First-principles data

Experimentally, unstrained AlP (F-43m) has a smallest direct gap of 3.62 eV (experimental value from Madelung's handbook). AlP (P4_2/mnm) (+3% uniaxial deformation along [001], cell otherwise fixed) was studied in TASK, where its calculated minimum direct band gap equals 2.578 eV.
Sr2Cu2CdO2Se2 (I4/mmm) (in the unit cell of Sr2Cu2ZnO2Se2) was studied in hybrid DFT (HSE06) (remark: doubtful), where its calculated minimum direct band gap equals 1.850 eV.
cristobalite-type AlPO4 (I-4) was studied in hybrid DFT (HSE06), where its calculated minimum direct band gap equals 7.527 eV and its ΔE relative to Cmcm equals -104.9 meV atom⁻¹.
Within hybrid DFT (HSE06), BaTiTa2O8 (P-3m1) (in the unit cell of BaTiV2O8) is found to have a calculated minimum direct band gap of 4.740 eV.